trigonal CdZnS<sub>2</sub> [P3m1, No. 156], -3.6% strain applied along the [0001] axis by LDA => ΔE vs. the undeformed cell 8.225 meV per atom, uniaxial stress σ (positive in tension) -3.290 GPa
Zn4CdSeTe4 [P4mm] by GGA-PBE => density of states N(E) averaged over approximately E<sub>F</sub> ± 0.2 eV 0.351 states/eV per atom
rhombohedral KNbO3 [R3m], +0.5% uniaxial strain along [11-20] by GGA-PBE => electron effective mass 0.71 mₑ
InSe, sheet by GGA-PBEsol => electron affinity (EA) 4.36 eV
tetragonal LuBiTi<sub>2</sub>O<sub>6</sub> [P4/mmm, No. 123], at p = 4 GPa by LDA => volume 11.2 Å³ per atom
cubic Na<sub>2</sub>LiCrF<sub>6</sub> [Fm-3m, No. 225] by r²SCAN => net magnetization 0.30 μB per atom
Cd2SnMgO4 [P4mm] by r²SCAN => volume 14.4 Å³ per atom
CoTiSn [P63/mmc] by PET-OMat-S (machine-learned potential) => volume 15.7 Å³ per atom [lab value: CoTiSn (F-43m): volume = 17.97 Å³/atom (diffraction)]
Ag6STeBr2 [C2] by GGA-PBE => mean bond length between the Br site and its 4 nearest neighbours 2.889 Å
Sn3N4 [P31c] by GGA-PBEsol => formation energy from the elements 0.23 eV/atom
MnFe2 [P-3m1], +1.5% biaxial strain in the (0001) plane by MACE-MPA-0 (machine-learned potential) => volume 11.4 Å³ per atom
rhombohedral AgMnO<sub>2</sub> [R-3m, No. 166] by PET-OMat-S (machine-learned potential) (remark: doubtful: it relaxed to a cell whose proportions differ from the given one's by over 8%) => volume 13.0 Å³ per atom
Hf<sub>2</sub>N<sub>2</sub>IBr, sheet by HSE06@PBE (remark: doubtful) => electron affinity (EA) 3.93 eV
FePtNi6 [Pmm2] by PET-OMat-S (machine-learned potential) => lowest optical phonon frequency at Γ (imaginary shown as negative) 116.5 cm-1
monoclinic YSc<sub>4</sub>InN<sub>6</sub> [Cm, No. 8] by r²SCAN => lowest optical phonon frequency at Γ (imaginary shown as negative) 122.1 cm-1, ⟨ε<sub>∞</sub>⟩ 8.773, isotropically averaged refractive index n(λ → ∞) 2.962
rhombohedral HfNCl [R-3m, No. 166], +0.8% equibiaxial strain in (0001) by PBE+D3(BJ) => strain perpendicular to the (0001) plane -0.592 %